DFT results

N12 predicts that alpha-Ga4GeO8 (-3% uniaxial strain along [010]) has a computed lowest direct bandgap of 2.659 eV.
HSE gives Ag3AsO3 [R3c] (+1.5% biaxial strain in the (0001) plane, other dimensions held) a computed lowest direct bandgap of 3.196 eV.
MN12-SX predicts that 6H-zinc monosulfide [P6_3mc] (+3% uniaxial strain along [11-20], other dimensions held) has a computed lowest direct bandgap of 2.965 eV. As measured, unstrained ZnS (6H, P63mc) has a band gap of 3.84 eV.
LC-ωPBE predicts that NaHS [P4/nmm] has a computed lowest direct bandgap of 9.533 eV and an optical transition energy (median) of 13.82 eV.
DD-r2SCANH predicts that ordered MgSb0.5As1.5 [Cmc2_1] has a computed lowest direct bandgap of 1.346 eV.
PBEsol+D3(BJ) predicts that Ga5AsSb4 [I-4] (remark: doubtful: the gap is so narrow that the bands may be crossed or inverted) has a computed lowest direct bandgap of 0.028 eV. As measured, GaAs0.2Sb0.8 (alloy, F-43m) has a band gap of 0.68 eV (polycrystal, 300 K, optical).
B3PW91 predicts that Pb4H6Cl10Si4 [P-1] has a computed lowest direct bandgap of 3.386 eV.
MS1 gives HfZr2S3Se3 [R3] (-1% uniaxial strain along [11-20]) a computed lowest direct bandgap of 1.559 eV.
HSE gives ordered CuGa0.5Al0.5S2 [I-4] (-3% uniaxial strain along [110]) a computed lowest direct bandgap of 2.700 eV, a direction-averaged hole mass m_h (harmonic mean) of 0.698 m0, a strain energy of 5.503 meV per atom and an applied uniaxial stress (σ > 0 for tension) of -2.952 GPa.
GW (G₀W₀@r2SCAN) predicts that AlNbO4 [Cmcm] (on the lattice of AlVO4) has a computed lowest direct bandgap of 5.793 eV.
DFT-LDA gives C4H11NO2Se [Pmn2_1] a computed lowest direct bandgap of 4.208 eV.
r2SCAN-L gives LiCuAl2Se2S2 [C2] a computed lowest direct bandgap of 2.362 eV.
TM predicts that Sr3Ga2O6 [I4/mmm] has a computed lowest direct bandgap of 1.940 eV.
GW (G₀W₀@r2SCAN) predicts that Ge2S3H2 [R-3] (+1.5% biaxial strain in the (0001) plane, other dimensions held) has a computed lowest direct bandgap of 4.840 eV.
PBE0 gives Cu2CaSiSSe3 [Cm] a computed lowest direct bandgap of 3.302 eV.
HSE12s gives P3Cl14Br [I4/m] a computed lowest direct bandgap of 2.927 eV.
DFT-LDA gives a nanosheet of In2Si2P3Br3 a computed lowest direct bandgap of 1.572 eV.
HSE predicts that Mg2SiS4 [P-3m1] (+2% uniaxial strain along [11-20]) has a computed lowest direct bandgap of 3.313 eV, a direction-averaged hole mass m_h (harmonic mean) of 1.892 m0, a strain energy of 1.049 meV per atom and an applied uniaxial stress (σ > 0 for tension) of 1.059 GPa.
MN12-SX gives Al4ZrGeS10 [Amm2] (-0.5% biaxial strain in the (100) plane) a computed lowest direct bandgap of 1.383 eV.
r2SCANh gives Hf2SnS2Se4 [P3m1] (at 2 GPa) a computed lowest direct bandgap of 2.140 eV.
evGW@r2SCAN gives RbBrCl2 [R-3m] (-1% biaxial strain in the (0001) plane) a computed lowest direct bandgap of 6.507 eV.
DFT-LDA predicts that PbGe3O8 [C2/m] has a computed lowest direct bandgap of 0.757 eV.
WC gives ordered In0.4Al0.6As0.8Sb0.2 [Imm2] (on the lattice of Ga2Al3As4Sb) a computed lowest direct bandgap of 0.882 eV.
GGA-PBEsol predicts that ordered Y2Ga0.5Al0.5N3 [C2/m] (on the lattice of Y4GaScN6) has a computed lowest direct bandgap of 1.377 eV.
r²SCAN gives chalcopyrite AgGaS2 [I-42d] (+1.6% biaxial strain in the (100) plane, other dimensions held) a computed lowest direct bandgap of 1.439 eV. Measurements on unstrained AgGaS2 (I-42d) find a band gap of 2.7 eV (77 K, photoluminescence excitation).
HSE predicts that ordered In0.25Al0.75P [Amm2] has a computed lowest direct bandgap of 2.217 eV.
HSE gives ScGeNO2 [Imma] (on the lattice of ScTiNO2) a computed lowest direct bandgap of 1.998 eV and an optical transition energy (median) of 7.904 eV.
evGW0@r2SCAN gives MgBeZn4S6 [Cm] (-1% uniaxial strain along [100]) a computed lowest direct bandgap of 4.422 eV.
HSE gives InSnO3 [P-31m] (-2.4% biaxial strain in the (0001) plane) a computed lowest direct bandgap of 2.725 eV and an optical transition energy (median) of 7.964 eV.
GGA-PBEsol gives ordered LaTa0.5Nb0.5O4 [P-1] a computed lowest direct bandgap of 3.637 eV.
PBEsol+D3(BJ) gives RbCl3 [R-3m] (on the lattice of KCl3) a computed lowest direct bandgap of 2.989 eV.
MGGAC gives KAgO2 [Cmcm] a computed lowest direct bandgap of 2.031 eV.